1. titanium phosphide (R3m, no. 160): rSCAN volume 15.4 Å³ per atom
2. ZnPdPtSc (I4̄m2, no. 119): MACE-MPA-0 (machine-learned potential) volume 16.1 Å³ per atom
3. tungsten trioxide (P4̄2₁m, no. 113), -2.25% biaxial strain in the (100) plane: GGA-PBEsol volume 13.5 Å³ per atom [observed: unstrained WO3 (P21/c): volume = 13.22 Å³/atom (diffraction)]
4. Al₄GaN₅ (Imm2, no. 44), +1% uniaxial strain along [100]: PET-OMAD-S (machine-learned potential) volume 10.7 Å³ per atom
5. AgZrMg (P6₃/mmc, no. 194): DFT-LDA volume 18.5 Å³ per atom
6. In₂CuAgTe₄ (I4̄, no. 82), at 4 GPa: OFR2 volume 29.2 Å³ per atom
7. baddeleyite-type titanium dioxide (P2₁/c, no. 14): DFT-LDA volume 9.3 Å³ per atom [observed: volume = 8.68 Å³/atom (diffraction)]
8. IrCuAl4 (R-3m): r²SCAN volume 16.3 Å³ per atom
9. GaInCdTe₄ (I4̄, no. 82): r²SCAN volume 34.3 Å³ per atom
10. Al₄N₃P (P4̄3m, no. 215): GGA-PBEsol volume 12.6 Å³ per atom
11. MgHf4InN2 (P-6m2): GGA-PBEsol volume 16.7 Å³ per atom
12. PtCo₃Mg₄Sb₄ (P4̄3m, no. 215): r²SCAN volume 18.7 Å³ per atom
13. Bi₂Zr₂Sc₄ON (I4/mmm, no. 139): optB86b-vdW volume 18.2 Å³ per atom
14. Mo₅Ta (Cmmm, no. 65): optB88-vdW volume 16.3 Å³ per atom
15. Zn₂InMgCa (F222, no. 22): PET-OMAD-S (machine-learned potential) volume 21.5 Å³ per atom
16. silica (C2, no. 5): r²SCAN volume 15.1 Å³ per atom [observed: SiO2 (P3221): volume = 12.55 Å³/atom (diffraction)]
17. ScCsO₂ (P4/nmm, no. 129): PET-OMAD-S (machine-learned potential) volume 18.9 Å³ per atom
18. dehydroxylated pyrophyllite (Al₂Si₄O₁₁) (P1̄, no. 2): rVV10 volume 13.2 Å³ per atom [observed: volume = 13.06 Å³/atom (diffraction)]
19. Ag₅Hf (P4/mmm, no. 123): GGA-PBEsol volume 17.4 Å³ per atom
20. Ca₄BaTe₅ (C2/m, no. 12), -1.5% biaxial strain in the (001) plane: MACE-MPA-0 (machine-learned potential) volume 34.4 Å³ per atom
21. CuInSb (F4̄3m, no. 216): PET-OMat-S (machine-learned potential) volume 22.9 Å³ per atom
22. Sn₂Rh (Fm3̄m, no. 225), +1% biaxial strain in the (001) plane: GGA-PBEsol volume 21.2 Å³ per atom [observed: unstrained Sn2Rh (I4/mcm): volume = 19.25 Å³/atom (diffraction)]
23. Ti₃ZrSi₄ (Cm, no. 8): r²SCAN volume 15.6 Å³ per atom
24. BeCdSSe (P3m1, no. 156): optB86b-vdW volume 21.1 Å³ per atom
25. SnMgSe₃ (R3̄, no. 148): GGA-PBEsol volume 24.3 Å³ per atom
26. PtRbO₆Cl (P312, no. 149), -1% uniaxial strain along [0001]: r²SCAN volume 14.5 Å³ per atom
27. AlGaPbO₄ (P4/nbm, no. 125): MACE-MPA-0 (machine-learned potential) volume 15.3 Å³ per atom
28. AlIrZrMg (F4̄3m, no. 216): r²SCAN volume 16.5 Å³ per atom
29. SrCu2O2 (I41/amd): SevenNet-l3i5 (machine-learned potential) volume 15.0 Å³ per atom
30. NiRuSi₂ (Cm, no. 8): MACE-MPA-0 (machine-learned potential) volume 12.2 Å³ per atom
31. GaAl₃In₂P₄Sb₂ (Cm, no. 8): r²SCAN volume 24.9 Å³ per atom
32. RhV (Cmmm, no. 65), +1.5% biaxial strain in the (100) plane: HISS volume 13.4 Å³ per atom [observed: unstrained RhV (P4/mmm): volume = 13.58 Å³/atom (diffraction)]